Computed values

| compound | space group | case | functional | remark | result | measured |
|---|---|---|---|---|---|---|
| BaAu2F12 | P-4m2 | - | rSCAN | doubtful: it includes the strain energy of another functional's geometry | energy of formation -1.7 eV per atom | - |
| rhombohedral Al5N3PSb | No. 160 | - | PET-OMAD-S (machine-learned potential) | - | lowest optical phonon at the zone centre (negative if imaginary) -31.69 cm⁻¹ | - |
| BiTeF | P63mc | - | rev-vdW-DF2 | - | volume 27 Å³ per atom | - |
| rhombohedral ScTi2NiO6 | No. 146 | - | WC | - | density of states within about 0.2 eV of the Fermi level 0.505 states/eV per atom; spin polarisation near the Fermi level -93.45 %; largest spin moment on one atom 1.274 μB | - |
| triclinic Cu2ZnCdGa2S6 | No. 1 | -1.2% biaxial strain parallel to (001) | DFT-PBEsol | - | volume 19 Å³ per atom | - |
| K2HgSiTe4 | I-42m | +1.5% uniaxial strain along [001], other dimensions held | DFT-HSE06 | - | mean distance to the nearest neighbour 2.851 Å; shortest distance from K to its first shell of neighbours 3.613 Å; longest distance from K to its first shell of neighbours 3.871 Å | - |
| tetragonal ScZrTaO6 | No. 102 | shear strain of +2.25% between the [001] and [110] directions | DD-RSH-CAM | - | calculated band gap 5.8 eV | - |
| cubic LuMg2La | No. 225 | - | SevenNet-0 (machine-learned potential) | - | energy of formation -0.1 eV per atom | - |
| cubic Fe12Mn3Ni | No. 221 | - | SOGGA | - | calculated band gap 0.0 eV | - |
| TiNbMo5 | Fmm2 | - | DFT-PBEsol | - | density of states within about 0.2 eV of the Fermi level 0.818 states/eV per atom | - |
| Zr3SSe2Te3 | P3m1 | on the lattice of Pt3SSe2Te3 | rev-vdW-DF2 | - | density of states within about 0.2 eV of the Fermi level 0.298 states/eV per atom | - |
| monoclinic C2H4N2S2 | No. 14 | - | r2SCAN+D3(BJ) | doubtful | hole mass (harmonic mean over directions) 1.703 m_e | - |
| polar orthorhombic ZrO2 | - | -3% biaxial strain parallel to (010) | DFT-HSE06 | - | lattice constant a 5.111 Å; lattice constant b 5.167 Å; lattice constant c 4.934 Å; density 6.282 g/cm³; mean distance to the nearest neighbour 2.066 Å; shortest distance from O to its first shell of neighbours 2.043 Å | ZrO2 (Pca21): a = 5.26, b = 5.068, c = 5.077 Å (diffraction, on the paper's own axes); unstrained ZrO2 (monoclinic, P21/c): density 5.7 g/cm³ |
| orthorhombic BeZnSeTe | No. 46 | - | DFT-r2SCAN | - | volume 23 Å³ per atom | - |
| tetragonal CaTiO3 | - | uniaxial strain ε = -1.5% along [001] | DFT-HSE06 | - | calculated smallest direct gap 3.832 eV; hole mass (harmonic mean over directions) 1.718 m_e; energy relative to the unstrained cell 2.803 meV/atom; uniaxial stress, positive in tension -5.191 GPa | unstrained CaTiO3 (orthorhombic perovskite, Pnma): smallest direct gap 3.5 eV (Gamma-Gamma, approximate) |
| T1-phase NaNbO3 | No. 63 | - | DFT-HSE06 | - | calculated smallest direct gap 3.089 eV | NaNbO3 (Pbcm): smallest direct gap 4.45 eV (295 K, spectroscopic ellipsometry) |